Simulation summary

| compound | space group | theory | mean atomic volume [Å3/atom] | experiment |
|---|---|---|---|---|
| Th5Pb2O12 | C2/m, #12 | DFT-r2SCAN | 16.4 | - |
| Bi2OCl3F | P-1, #2 | DFT-r2SCAN | 22.4 | - |
| PdSr2O3 | Immm, #71 | r2SCAN+rVV10 | 14.9 | volume = 15.05 Å³/atom (diffraction) |
| Dion–Jacobson layered perovskite Nb3Ba2CsO10 | - | DFT-r2SCAN | 15.6 | volume = 15.40 Å³/atom (diffraction) |
| RbCoCrF6 | F-43m | DFT-r2SCAN | 14.0 | - |
| β-SnNa | - | DFT-r2SCAN | 29.7 | volume = 29.85 Å³/atom (295 K, diffraction) |
| CoAsO4 | P2/c, #13 | r2SCAN+U | 8.8 | - |
| Al2MgCu2Te5 | Cm, #8 | DFT-r2SCAN | 28.6 | - |
| K2Ti5O8N2 | C2/m | DFT-r2SCAN | 12.4 | - |
| MnLa2SiO6 | R-3, #148 | r2SCAN+U | 11.7 | - |
| Os2Ru3Pa2B4 | Fmmm, #69 | DFT-r2SCAN | 13.7 | - |
| Ir5NiSc2B2 | P4/mbm, #127 | DFT-r2SCAN | 13.1 | - |
| MnPa2O6 | Immm | r2SCAN+U | 12.6 | - |
| Ca2MnPdSi | Cmcm | DFT-r2SCAN | 21.8 | - |
| FeNi3O4 | I4/mmm, #139 | r2SCAN+rVV10 | 9.3 | - |
| CrFe2CoO6 | R32, #155 | r2SCAN+U | 9.7 | - |